r2SCANh predicts that dimorphite (As4S3) (space group Pnma) has an elastic constant C33 of 8.2 GPa, an elastic constant C44 of 4.2 GPa and an elastic constant C66 of 3.7 GPa. Experiment gives TiFe (Pm-3m) a C44 of 74.9 GPa (B2 (CsCl type), ultrasonic resonance and velocity). MS2 gives CsCl-type TiFe an elastic constant C33 of 421 GPa, an elastic constant C44 of 117 GPa and an elastic constant C66 of 117 GPa. Experiment gives GaAsO4 (P3121) a C33 of 103.5 GPa (single crystal, Brillouin spectroscopy), a C44 of 30.7 GPa (single crystal, Brillouin spectroscopy) and a C66 of 19.1 GPa (by Brillouin spectroscopy, on a single crystal). optB88-vdW predicts that quartz-type gallium(III) arsenate has an elastic constant C33 of 98.9 GPa, an elastic constant C44 of 25.7 GPa and an elastic constant C66 of 16.0 GPa. PBEsol predicts that NaCl-type cerium monosulfide has an elastic constant C33 of 269 GPa, an elastic constant C44 of 29.5 GPa and an elastic constant C66 of 29.5 GPa. Experimentally, Cu3Au (Pm-3m) has a C44 of 66.3 GPa (fcc, single crystal, ordered). PBE+D3 gives L12 Cu3Au (space group Pm-3m) an elastic constant C33 of 211 GPa, an elastic constant C44 of 83.2 GPa and an elastic constant C66 of 83.2 GPa. Measurements on Na2S (Fm-3m) find a C44 of 21.3 GPa (antifluorite). r2SCAN0 predicts that cubic sodium monosulfide has an elastic constant C33 of 59.3 GPa, an elastic constant C44 of 19.6 GPa and an elastic constant C66 of 19.6 GPa. Experimentally, C (Fd-3m) has a C44 of 576 GPa (diamond, single crystal, 298 K, adiabatic). rev-vdW-DF2 gives cubic diamond (carbon) an elastic constant C33 of 1054 GPa, an elastic constant C44 of 562 GPa and an elastic constant C66 of 562 GPa. optB86b-vdW gives Sr2Co2O5 (space group Ima2) an elastic constant C33 of 191 GPa, an elastic constant C44 of 46.1 GPa and an elastic constant C66 of 54.1 GPa. AM05 gives CaPtO$_{3}$ (space group Cmcm) an elastic constant C33 of 318 GPa, an elastic constant C44 of 64.1 GPa and an elastic constant C66 of 81.6 GPa. r2SCANh gives AlB2-type tantalum diboride an elastic constant C33 of 488 GPa, an elastic constant C44 of 227 GPa and an elastic constant C66 of 250 GPa. PBE0 gives lanthanum calcium oxoborate (space group Cm) an elastic constant C33 of 160 GPa, an elastic constant C44 of 34.4 GPa and an elastic constant C66 of 45.0 GPa. vdW-DF-cx predicts that cobalt triphosphide (space group Im$\bar{3}$) has an elastic constant C33 of 337 GPa, an elastic constant C44 of 115 GPa and an elastic constant C66 of 115 GPa. HSEsol gives chalcopyrite copper thiogallate (space group I$\bar{4}$2d) an elastic constant C33 of 124 GPa, an elastic constant C44 of 54.3 GPa and an elastic constant C66 of 54.4 GPa. revPBE+D3 gives cubic Laves phase yttrium dialuminide an elastic constant C33 of 196 GPa, an elastic constant C44 of 66.6 GPa and an elastic constant C66 of 66.6 GPa. vdW-DF3-opt2 gives CuMnO2 (space group C2/m) an elastic constant C33 of 376 GPa, an elastic constant C44 of 29.2 GPa and an elastic constant C66 of 39.8 GPa. rVV10 predicts that barite-type barium chromate(VI) has an elastic constant C33 of 109 GPa, an elastic constant C44 of 0.7 GPa and an elastic constant C66 of 17.2 GPa. vdW-DF3-opt2 gives orthorhombic caesium lead bromide (remark: it relaxed far from the starting structure) an elastic constant C33 of 16.3 GPa, an elastic constant C44 of 6.0 GPa and an elastic constant C66 of 7.6 GPa. Experiment gives EuTe (Fm-3m) a C44 of 16.3 GPa (77.6 K). vdW-DF3-opt2 gives rock-salt europium monotelluride an elastic constant C33 of 107 GPa, an elastic constant C44 of 15.7 GPa and an elastic constant C66 of 15.7 GPa. As measured, Be2SiO4 (R-3) has a C33 of 391 GPa (phenacite, single crystal, 298 K) and a C44 of 91.4 GPa (phenacite, single crystal, 298 K). rVV10 gives phenakite (beryllium orthosilicate) an elastic constant C33 of 375 GPa, an elastic constant C44 of 84.4 GPa and an elastic constant C66 of 89.8 GPa. In the lab, Ca3Fe2Si3O12 (Ia-3d) shows a C44 of 85 GPa (andradite, garnet, single crystal, 298 K, 96 mol% andradite). vdW-DF2 predicts that andradite (Ca$_{3}$Fe$_{2}$Si$_{3}$O$_{12}$) has an elastic constant C33 of 236 GPa, an elastic constant C44 of 70.4 GPa and an elastic constant C66 of 70.4 GPa. Measurements on ZnF2 (P42/mnm) find a C33 of 192.2 GPa, a C44 of 39.5 GPa and a C66 of 80.7 GPa. revTPSS gives rutile ZnF2 (space group P42/mnm) an elastic constant C33 of 191 GPa, an elastic constant C44 of 34.2 GPa and an elastic constant C66 of 80.6 GPa. optB88-vdW gives barium magnesium tetrafluoride (space group Cmc2$_{1}$) an elastic constant C33 of 97.9 GPa, an elastic constant C44 of 23.2 GPa and an elastic constant C66 of 31.8 GPa. r²SCAN gives wolframite-type magnesium wolframate an elastic constant C33 of 303 GPa, an elastic constant C44 of 78.3 GPa and an elastic constant C66 of 46.2 GPa. BEEF-vdW gives Ta4AlC3 (space group P63/mmc) an elastic constant C33 of 377 GPa, an elastic constant C44 of 175 GPa and an elastic constant C66 of 146 GPa.